ordered InAs0.5Sb0.5 (space group P-4m2, No. 115), lattice parameters set to In2PSb values / r²SCAN (remark: without LO-TO splitting) / highest optical phonon frequency at Γ: 214 cm⁻¹
Li3Zn (space group I4/mmm, No. 139) / PBEsol / volume: 16 Å^3/atom
HfZrTiN3 (space group Imm2, No. 44) / rev-vdW-DF2 / density of states within about 0.2 eV of the Fermi energy: 0.388 states/eV per atom
Li (space group Im-3m, No. 229) / SevenNet-0 (machine-learned potential) / bulk elastic modulus: 18 GPa [experiment: bulk modulus = 11.1 GPa (polycrystal, 295 K, ultrasonic pulse-echo)]
Zr2CN (space group R-3m, No. 166), ε_biax = +1% in the (0001) plane / PET-OMat-S (machine-learned potential) / volume: 13 Å^3/atom
In9Ga3Se6TeS5 (space group P31m, No. 157), -3% (0001) biaxial strain, out-of-plane dimension fixed / PBEsol+D3(BJ) / electron band mass: 0.12 m₀
ordered VS0.5Se1.5 (space group P3m1, No. 156), lattice parameters set to W2SSe3 values / PBE / magnetization M: 0.3 μ_B/atom
Ba2ZrTiO6 (space group Fm-3m), +2% biaxial strain in the (001) plane, other dimensions held / r²SCAN (remark: without LO-TO splitting) / highest optical phonon frequency at Γ: 736 cm⁻¹
ScAlO3 (space group R3m, No. 160) / HSE06 / calculated minimum direct band gap: 4.894 eV
ordered AlP0.5Sb0.5 (space group F-43m, No. 216) / HSE06@PBE / calculated bandgap energy: 0.9 eV
ordered In0.5Ga0.5P0.5As0.5 (space group P-4m2, No. 115), ε_biax = +0.75% in the (001) plane / PBEsol / harmonic average of the effective mass of holes over crystal directions: 0.071 m₀ / E(ε) − E(0): 0.773 meV atom⁻¹ / average in-plane stress (tensile positive): 0.731 GPa
ordered Zn0.5Cd0.5Ga2Se4 (space group C2, No. 5), lattice parameters set to ZnCdAl4Se8 values / r2SCAN+rVV10 / harmonic average of the effective mass of holes over crystal directions: 0.364 m₀
NbMo3S8 (space group Imm2, No. 44), ε_biax = -0.5% in the (001) plane / PBE+D3(BJ) / cell length a: 3.173 Å / lattice parameter b: 23.70 Å / length of lattice vector c: 5.535 Å / volumetric mass density: 5.083 g/cm³ / average nearest-neighbor distance: 2.405 Å / shortest Nb–X distance (X in the first shell): 2.430 Å
Tm2Co14Al3 (space group R-3m, No. 166) / PBE / cell length a: 8.295 Å / length of lattice vector c: 12.27 Å
tetragonal CsAuCl3 perovskite (space group I4/mmm), +2.4% uniaxial strain along [001] / PBEsol / volume: 30 Å^3/atom [experiment: unstrained CsAuCl3 (I4/mmm): volume = 30.49 Å³/atom (diffraction)]
Sn4SSeTe2 (space group P2/m), on the lattice of Pb4SSeTe2 / PBE / average nearest-neighbor distance: 3.115 Å / average Sn-site bond length (6 nearest neighbors): 3.172 Å